DFT results

rev-vdW-DF2 predicts that AlGaO3 in No. 160 (+1.5% (0001) biaxial strain) has a volume of 10.0 A^3/atom.

r²SCAN predicts that rock-salt CdTe in Fm-3m has a volume of 28.2 A^3/atom. In the lab, CdTe (F-43m) shows a volume of 34.01 Å³/atom (diffraction).

GGA-PBEsol predicts that Na2Te in Fm-3m (-1% uniaxial strain along [001]) has a volume of 31.7 A^3/atom. As measured, unstrained Na2Te (Fm-3m) has a volume of 32.42 Å³/atom (diffraction).

Stillinger-Weber (force field) gives ordered ZnSe0.5Te0.5 in No. 115 (at p = 6 GPa) a volume of 23.9 A^3/atom.

LDA predicts that rock-salt indium(III) nitride in No. 225 has a volume of 12.1 A^3/atom. Experiment gives InN (P63mc) a volume of 15.39 Å³/atom (diffraction).

r²SCAN predicts that β-sodium azide (initially R-3m) has a volume of 14.2 A^3/atom.

PET-OMat-S (machine-learned potential) gives sodium hexafluoroantimonate(V) in No. 225 (at p = 5 GPa) a volume of 16.5 A^3/atom. Experimentally, NaSbF6 (Fm-3m) at ambient pressure has a volume of 17.13 Å³/atom (diffraction).

GGA-PBEsol gives rock-salt PbTe in Fm-3m (+1.5% biaxial strain in the (001) plane) a volume of 34.4 A^3/atom. As measured, unstrained PbTe (Fm-3m) has a volume of 33.60 Å³/atom (diffraction).

PET-OMAD-S (machine-learned potential) gives Al2GaPAs2 in No. 156 a volume of 22.0 A^3/atom.

r2SCAN+SOC predicts that theta-tantalum mononitride (+3% uniaxial strain parallel to [0001]) has a volume of 11.0 A^3/atom. Experimentally, unstrained TaN (P-6m2) has a volume of 10.78 Å³/atom (diffraction).

GGA-PBEsol gives InBN2 in No. 115 (+1% (001) biaxial strain) a volume of 10.0 A^3/atom.

PET-OMAD-S (machine-learned potential) gives rock-salt lithium bromide in No. 225 a volume of 19.8 A^3/atom. Measurements on it find a volume of 20.81 Å³/atom (diffraction).

CHGNet 0.3.0 (machine-learned potential) gives tetragonal rutile stannic oxide (-3% (001) biaxial strain) a volume of 12.2 A^3/atom. In the lab, unstrained SnO2 (P42/mnm) shows a volume of 11.92 Å³/atom (diffraction).

GGA-PBEsol gives rock-salt calcium selenide (at p = 4 GPa) a volume of 23.6 A^3/atom.

GGA-PBEsol predicts that YKS2 in No. 166 (+0.75% (0001) biaxial strain) has a volume of 25.2 A^3/atom. When unstrained YKS2 (R-3m) is measured, the volume is 25.54 Å³/atom (293 K, diffraction).

PET-OMAD-S (machine-learned potential) predicts that ditantalum silicide in No. 140 has a volume of 15.8 A^3/atom.

GGA-PBE gives AlB2-type titanium diboride in No. 191 a volume of 8.6 A^3/atom. Measurements on it find a volume of 8.55 Å³/atom (diffraction).

GGA-PBE predicts that indium in No. 139 (+0.5% (110) biaxial strain) has a volume of 28.0 A^3/atom. Measurements on unstrained In (I4/mmm) find a volume of 26.02 Å³/atom (diffraction).

r²SCAN predicts that niccolite (nickel arsenide) has a volume of 14.1 A^3/atom. Experiment gives it a volume of 14.07 Å³/atom (diffraction).

revTPSS gives α-GeTe in R3m a volume of 26.8 A^3/atom. Experiment gives GeTe (Fm-3m) a volume of 26.81 Å³/atom (diffraction).

r²SCAN gives Au2BaS2 in No. 139 a volume of 22.5 A^3/atom. As measured, Au2BaS2 (I41/amd) has a volume of 26.10 Å³/atom (293 K, diffraction).

GGA-PBEsol predicts that ruthenium oxide in No. 136 (-1.5% (001) biaxial strain) has a volume of 10.1 A^3/atom. In experiments on unstrained RuO2 (P42/mnm), the volume is 10.46 Å³/atom (diffraction).

GGA-PBEsol predicts that Pt in Fm-3m has a volume of 15.0 A^3/atom. When it is measured, the volume is 15.09 Å³/atom (diffraction).

r²SCAN gives NbAlN2 in P3m1 a volume of 12.0 A^3/atom.